Calculated properties

formula  space group  case  functional  remark  formation energy [eV per atom]  experimental value
Ca₂Al₂O₅ (calcium aluminum oxide)  Fmmm  -  SCAN+rVV10  -  -3.41  Ca2Al2O5 (phase not stated): formation enthalpy -707 kcal/mol, or -3.41 eV/atom (298 K)
Ge₃Sb₂Se₂Te₄  R3m  -  r2SCAN+rVV10  -  -0.09  -
In₅Al₂P₇ (indium aluminum phosphide)  R3m  -  PET-OMat-S (machine-learned potential)  -  -0.32  -
Cu2STe  P-4m2  -  PET-OMat-S (machine-learned potential)  -  -0.13  -
SrCaCl₄ (strontium calcium chloride)  P4/nmm  SL with (m, n) = (2, 2)  LDA  doubtful: it includes the strain energy of another functional's geometry  -2.66  -
ZnBiO2I  I4mm  -  r2SCAN+D4  -  -1.24  -
YRhC₂ (yttrium rhodium carbide)  Amm2  -  HSE06  -  -0.50  -
In₄PSb₃  P3m1  -  vdW-DF  -  -0.13  -
Pb₃Se₂Te₃Zn₂  Cm  -  r2SCAN  -  -0.49  -
Cs₄ZnSb₂ (cesium zinc antimonide)  R-3m  -  PBEsol  -  -0.44  -
Hf2ReS3Te3  P3m1  -  vdW-DF3-opt2  -  -0.82  -
intermetallic Pd₃PtAg₄  C222  -  PET-MAD-S 1.6 (machine-learned potential)  -  -0.01  -
Ag₂KSbSe₄  I-42m  -  LDA  doubtful: it includes the strain energy of another functional's geometry  -0.27  -
CdIn₄P₄Se  R3m  -  r2SCAN  -  -0.44  -
AuCl₂INaRb₃  Pm  -  MACE-MPA-0+D3(BJ) (machine-learned potential)  -  -1.49  -
NbVP (niobium vanadium phosphide)  P-62m  -  r2SCAN  -  -0.96  -
AsLa₂N₂Ni₄P  Amm2  -  PBEsol  -  -0.89  -
In2AlP2Sb  P-3m1  -  HSE06  doubtful: it includes the strain energy of another functional's geometry  -0.09  -
AsBi₂SbSr₄Zn₂  Cm  -  optB88-vdW  doubtful: it includes the strain energy of another functional's geometry  -0.85  -
Al₃N₂P  P3m1  -  HSE06  -  -0.93  -
GeMoSi₅Ti₂  C2  -  HSE06  -  -0.52  -
Hf₂PtS₂Se₄  P3m1  -  LDA  doubtful: it includes the strain energy of another functional's geometry  -1.05  -
intermetallic MgZnGa  F-43m  -  r2SCAN+rVV10  -  -0.07  -
intermetallic Ta₂Mn₃Be  R-3m  -  HSE06  -  0.70  -
KRbCrH5  Pmmm  -  LDA  not the ground state; doubtful: it includes the strain energy of another functional's geometry  -0.15  -
intermetallic Ni₂In₃  P-3m1  -  HSE06  -  -0.26  formation enthalpy -104 kJ/mol (at 298 K)
intermetallic ScTiAu₂  Pmma  -  PBEsol  -  -0.59  -
CaCu₄Sb₂ (calcium copper antimonide)  R-3m  -  r2SCAN+SOC  -  -0.28  -
ZrTa₂C (zirconium tantalum carbide)  Cmmm  -  PBEsol  -  -0.45  -
intermetallic Ca₆Ni₃PdRh₂  Immm  -  PET-OMat-S (machine-learned potential)  -  -0.18  -
LaIrGe₃ (lanthanum iridium germanide)  I4mm  -  r2SCAN  -  -0.77  -
Ta4MoC4  I4/m  -  HSE06  -  -0.69  -